We ran r2SCAN meta-GGA on ScPb2NbO6 (Pmm2) (-1.6% uniaxial strain along [010]) and found that its calculated band gap is 2.67 eV. Experiment gives unstrained ScPb2NbO6 (alloy, Pm-3m) a band gap of 3.2 eV (optical absorption edge). We ran DFT (PBE) on AlC2Nb (No. 166) and found that its bulk modulus B_0 is 240 GPa. When ordered Sc0.8In0.2N (No. 166) is calculated with DFT (PBE) (remark: doubtful: it includes the strain energy of another functional's geometry), the ΔE_f is -1.50 eV atom⁻¹. When SnSiC2 (R3m) is calculated with PBEsol+D3, the harmonic average of the effective mass of holes over crystal directions is 0.408 m_e, the isotropic shear modulus μ (Hill approximation) is 119.6 GPa, the Hill Young's modulus E_H is 289.7 GPa, the C11 is 345.2 GPa and the C12 is 85.59 GPa. We ran DFT (PBE) on Al6Co2CuNi3 (No. 8) (uniaxial strain ∥ [001]: -3%) and found that its volume is 12.0 Å³/atom. We ran DFT (PBE) on Ge2MgN4Sn (No. 8) (+2.4% (001) biaxial strain) (remark: doubtful) and found that its harmonic average of the effective mass of holes over crystal directions is 1.020 m_e. When As2Mn2Sr (No. 164) (lattice fixed to that of SrMn2P2) is calculated with r2SCAN meta-GGA, the mean density of states in a window of roughly ±0.2 eV centred on E_F is 0.617 states/eV per atom, the spin polarization around the Fermi energy is -8.97 % and the largest on-site spin moment is 2.746 Bohr magnetons. As measured, unstrained As2Mn2Sr (trigonal CaAl2Si2-type, P-3m1) has an ordered moment of 3.6 μB (for Mn, neutron diffraction). We ran DFT (PBE) on HfNbO6Pb2 (No. 123) (+2.25% [110]/[001] shear strain) and found that its average nearest-neighbor distance is 2.174 Å, its shortest bond length from O to its first coordination sphere is 2.035 Å and its maximum distance from O to its first-shell neighbors is 2.095 Å. We ran SevenNet-0 (machine-learned potential) on Ti2RuIrO8 (Cmm2) and found that its bulk modulus B_0 is 222 GPa. When BaCo2ZrO6 (P4/mmm) is calculated with DFT (PBEsol), the volume is 10.4 Å³/atom. We ran r2SCAN meta-GGA on AsBGaN (No. 31) and found that its calculated band gap is 0.56 eV. We ran DFT (PBE) on Mg2O6TiZr (No. 123) (at 5 GPa) and found that its calculated E_g (direct) is 1.209 eV. When Ca3NSb (No. 221) is calculated with DFT (PBEsol), the volume is 22.2 Å³/atom. Measurements on it find a volume of 22.87 Å³/atom (diffraction). When Sc5Al3N8 (P-6m2) is calculated with r2SCAN meta-GGA, the volume is 12.2 Å³/atom. We ran PBE+D3(BJ) on HfSSe (No. 11) (+1.6% uniaxial deformation along [001], cell otherwise fixed) (remark: without LO-TO splitting) and found that its highest optical phonon frequency at Γ is 307 cm^-1. When PSc (No. 194) is calculated with DFT (PBEsol), the volume is 18.4 Å³/atom. In experiments on PSc (Fm-3m), the volume is 18.74 Å³/atom (diffraction). We ran GW (G₀W₀@PBE) on O3SrTi (No. 38) and found that its calculated E_g (direct) is 3.806 eV. When O3SrTi (cubic perovskite, Pm-3m) is measured, the smallest direct gap is 3.77 eV (single crystal, 300 K, spectroscopic ellipsometry). We ran r2SCAN meta-GGA on CHf3N2 (No. 10) (+3% (100) biaxial strain) and found that its maximum distance from Hf to its first-shell neighbors is 2.353 Å and its strain along the (100) plane normal is -1.594 %. When NaAlHf2O6 (P4/mmm) is calculated with r2SCAN meta-GGA, the average electron effective mass is 0.32 m_e. We ran DFT (PBE) on Ag3I4Li (No. 12) and found that its calculated band gap is 1.18 eV. When Ta3NbN4O4 (Cm) (+1% biaxial strain in the (001) plane) is calculated with DFT (PBEsol), the E(ε) − E(0) is 3.703 meV atom⁻¹ and the mean in-plane stress (negative in compression) is 4.634 GPa. We ran PET-OMat-S (machine-learned potential) on Cd2HgSSe2 (No. 44) and found that its volume is 28.9 Å³/atom. We ran PBE+U on CoGa3MgO7 (No. 67) and found that its volume is 13.2 Å³/atom. When RuTeTi (No. 216) (+3% (111) biaxial strain) is calculated with r2SCAN meta-GGA, the unit-cell parameter a is 6.172 Å, the calculated density is 7.828 g/cm³, the average nearest-neighbor distance is 2.584 Å, the shortest bond length from Ru to its first coordination sphere is 2.553 Å, the maximum distance from Ru to its first-shell neighbors is 2.712 Å and the strain along the (111) plane normal is -2.840 %.